Computed values

## hexagonal close-packed Nb
mBEEF results
volume: 18 Å³/atom
measured: Nb (Im-3m): volume 18.07 Å³/atom (diffraction)